First-principles data

- Li2AuSn (F-43m), on the lattice of Li2AuGe: GGA-PBEsol bulk modulus 126 GPa
- Bi₂Li₃Mg₂ (No. 12): vdW-DF density of states within about 0.2 eV of the Fermi level 0.322 states/eV per atom
- Y2GaAlO6 (R3): r2SCAN+rVV10 theoretical smallest direct gap 5.755 eV
- Al₃As₅Ga₃Sb (No. 8): MACE-MPA-0+D3(BJ) (machine-learned potential) elastic Debye temperature 308.2 K
- chromium disilicide (No. 181): r²SCAN volume 11.6 Å³/atom [lab value: volume 12.02 Å³/atom (diffraction)]
- C₂HfN₂Ti₃ (No. 25), -1.5% uniaxial strain along [010]: GFN1-xTB (tight binding) energy relative to the unstrained cell 2.341 meV/atom, uniaxial stress, positive in tension -5.787 GPa
- K5AgTe3 (P-62m): GGA-PBEsol density 2.980 g/cm³, mean distance to the nearest neighbour 3.119 Å, lattice constant a 9.381 Å, lattice constant c 5.017 Å, mean distance from the Te site to its first shell of neighbours 2.740 Å
- nickel monosilicide (No. 59), at 12 GPa: MACE-MPA-0 (machine-learned potential) (remark: doubtful: it relaxed to a cell whose proportions differ from the given one's by over 8%) volume 10.9 Å³/atom [lab value: NiSi (Pnma) at ambient pressure: volume 12.10 Å³/atom (diffraction)]
- ordered Mg₀.₅Zn₀.₅O (No. 115): WC theoretical band gap 1.90 eV [lab value: Mg0.5Zn0.5O (alloy): band gap 4.5 eV (film, metastable solid solution)]
- BaBiClO₂ (No. 63), +2% biaxial strain in the (001) plane: r2SCAN+D4 (remark: without LO-TO splitting) highest zone-center phonon 566 cm-1
- Ca₂O₆RuTa (No. 123), at 12 GPa: PET-OMat-S (machine-learned potential) volume 11.9 Å³/atom
- cubic SrTiO3 (Pm-3m), started as Pm-3m: LDA energy relative to the P4mm structure 0.00 meV/atom
- GaSSeTl (No. 187): rVV10 (remark: without LO-TO splitting) highest zone-center phonon 274 cm-1
- Sr2RuSnO6 (I4/m): GGA-PBEsol density of states at the Fermi level 0.634 states/eV per atom, spin polarisation near the Fermi level -100 %, largest spin moment on one atom 1.376 μB
- MoS₃SeV (No. 156), on the lattice of NbMoS3Se: LDA density of states within about 0.2 eV of the Fermi level 0.349 states/eV per atom, spin polarisation near the Fermi level -32.83 %, largest spin moment on one atom 0.666 μB
- In3P2As (I-4m2): LDA volume 25.7 Å³/atom
- SiGe (R3m): GGA-PBE lowest optical phonon at the zone centre (negative if imaginary) 56.40 cm⁻¹
- C₄CoSc₃ (No. 71): r²SCAN volume 11.1 Å³/atom [lab value: volume 11.11 Å³/atom (293 K, diffraction)]
- Cd₄Hg₄SeTe₇ (No. 156): GGA-PBEsol volume 33.7 Å³/atom
- A15 V3Au (Pm-3n): vdW-DF-cx volume 14.1 Å³/atom [lab value: V3Au (Pm-3m): volume 15.57 Å³/atom (diffraction)]
- Ge₅Si (No. 119), at 3 GPa: LDA volume 20.7 Å³/atom
- GeNiP₂Se₆ (No. 5): HSE largest spin moment on one atom 1.453 μB
- F₂FeO₂Sb (No. 15): GGA-PBEsol volume 13.1 Å³/atom [lab value: volume 13.15 Å³/atom (293 K, diffraction)]
- S₂ScTl (No. 194), +2.4% biaxial strain in the (10-10) plane: GGA-PBE (remark: doubtful) electron effective mass 1.39 m_e